GGA-PBEsol gives TaWRu4Pt2 (C2/m) a lowest zone-centre optic mode frequency (negative when imaginary) of 47.94 1/cm, an electron-phonon interaction constant lambda of 0.401 and an electron MFP at room temperature of 6.969 nm.
r2SCAN+D3(BJ) gives BaPb2Br5Cl (Cm) a calculated minimum direct band gap of 3.721 eV.
HSE predicts that MgIn2ZrN4 (I-42m) has a lowest zone-centre optic mode frequency (negative when imaginary) of 137.5 1/cm.
HSE12s gives Au2CdGeSe2Te2 (Fmm2) a volume per atom of 28.8 Å3/atom.
AM05 predicts that hafnium monosulfide (P6_3/mmc) has a volume per atom of 16.3 Å3/atom.
GGA-PBEsol gives V2Cu5Pd (C222) (remark: not the ground state) a ΔE_f of 0.10 eV atom⁻¹.
HLE16 predicts that RbC2O2 (C2/m) (on the lattice of CsC2O2) has an orientationally averaged electronic relative permittivity ε_r,∞ of 2.119 and a n_∞ (orientational average) of 1.456.
GGA-PBEsol gives NiRhPt4Al6 (I4/mmm) a lowest zone-centre optic mode frequency (negative when imaginary) of 38.53 1/cm.
PBE0-1/3 predicts that Al6As5Sb (P3m1) has a calculated band gap of 2.27 eV.
r²SCAN predicts that Hf4CF3 (Pm-3m) has a ΔE_f of -1.08 eV atom⁻¹.
In experiments on Al0.75Ga0.25N (alloy, wurtzite, P63mc), the band gap is 5.25 eV (film, 300 K, deep-UV photoluminescence). r²SCAN predicts that GaAl3N4 (Amm2) (+2% axial strain along [100] at fixed cross-section) has a calculated band gap of 3.79 eV.
SevenNet-0 (machine-learned potential) gives Y4InZn (P4/mmm) a volume per atom of 27.7 Å3/atom.
r2SCAN+D3(BJ) gives bismuth sulfide bromide (P2_1/m) ((100)-plane biaxial strain: +0.8%) an E_strain of 0.363 meV/atom and a mean biaxial stress (tension positive) of 0.235 GPa.
DFT-LDA predicts that MgCdO2 (I-42d) has a volume per atom of 13.3 Å3/atom.
HISS gives NaIrS2 (P-3m1) (remark: without LO-TO splitting) a highest-frequency Γ mode without LO–TO splitting of 358 1/cm.
PET-OMAD-S+D3(BJ) (machine-learned potential) gives Mg3Te2S (Cm) a bulk modulus K of 28 GPa.
optB86b-vdW gives BeZnPb2Sb3P (P1) a calculated band gap of 0.00 eV.
r2SCAN+rVV10 predicts that Pt3Se4Te2 (P3m1) has a DOS near E_F (about ±0.2 eV) of 0.288 states/eV per atom.
HSE gives Cd2TeO (P-4m2) a calculated band gap of 0.00 eV.
PBEsol+DMFT gives dicobalt silicide (Fm-3m) a largest lasting magnetic moment of any d shell in the paramagnetic regime of 0.252 μB, a maximum equal-time d-shell moment of 1.378 μB and a mass enhancement m*/m of 1.510.
HISS predicts that TiWPtAl3 (Amm2) (uniaxial strain ∥ [010]: -3%) has a calculated band gap of 0.00 eV.
GGA-PBEsol predicts that Ca3SrTaNbO9 (P3m1) (remark: doubtful) has a harmonic mean of the directional hole effective masses of 1.873 m_e.
RPA@r2SCAN gives LiAgF2 (P6_3/mmc) a ΔE_f of -2.06 eV atom⁻¹.
Experiment gives PdSn4 (Ccce) a formation enthalpy of -135 kJ/mol, or -0.2798 eV/atom. MACE-MPA-0 (machine-learned potential) predicts that PdSn4 (Ccce) has a ΔE_f of -0.24 eV atom⁻¹.